Computed values

When VPdGa (P6$_{3}$/mmc, No. 194) is calculated with DFT-HSE06 (remark: not the ground state; doubtful), the volume is 14.1 Å³/atom.
When Au2InBi2 (P63/mmc) (at 6 GPa) is calculated with DFT-r2SCAN, the volume is 24.6 Å³/atom.
When CoCl$_{2}$ (P$\bar{3}$m1, No. 164) is calculated with rev-vdW-DF2, the volume is 19.8 Å³/atom. In experiments on CoCl2 (R-3m), the volume is 21.09 Å³/atom (diffraction).
When antifluorite K$_{2}$ReCl$_{6}$ (Fm$\bar{3}$m, No. 225) (+1.5% uniaxial deformation along [001]) is calculated with MACE-MPA-0 (machine-learned potential) (remark: not the ground state), the volume is 29.3 Å³/atom. Experimentally, unstrained K2ReCl6 (Fm-3m) has a volume of 26.64 Å³/atom (diffraction).
When C$_{10}$H$_{2}$I$_{2}$O$_{2}$S$_{2}$ (P2$_{1}$/c, No. 14) is calculated with HSE06+D3(BJ), the volume is 16.1 Å³/atom. Measurements on C10H2I2O2S2 (P21/c) find a volume of 16.37 Å³/atom (93 K, diffraction).
When CdMgZn$_{3}$O$_{5}$ (P1, No. 1) (-1.2% uniaxial deformation along [010]) is calculated with DFT-PBEsol, the volume is 12.6 Å³/atom.
When In$_{3}$GaAs$_{3}$Sb (Cm, No. 8) is calculated with DFT-PBEsol, the volume is 28.4 Å³/atom.
When MgTe (R-3m) is calculated with PET-OMAD-S+D3(BJ) (machine-learned potential), the volume is 29.9 Å³/atom. Experimentally, MgTe (P63mc) has a volume of 33.00 Å³/atom (diffraction).
We ran DFT (LDA) on Ga5AlSb4As2 (Cm) and found that its volume is 26.2 Å³/atom.
We ran MACE-MPA-0 (machine-learned potential) on GaAl$_{2}$P$_{3}$ (P3m1, No. 156) (+1.6% uniaxial deformation along [0001]) and found that its volume is 21.0 Å³/atom.
When NbZrSTe$_{3}$ (P3m1, No. 156) is calculated with rVV10, the volume is 27.3 Å³/atom.
We ran DFT-PBEsol on La$_{4}$Pd$_{5}$In (P4/mmm, No. 123) and found that its volume is 22.3 Å³/atom.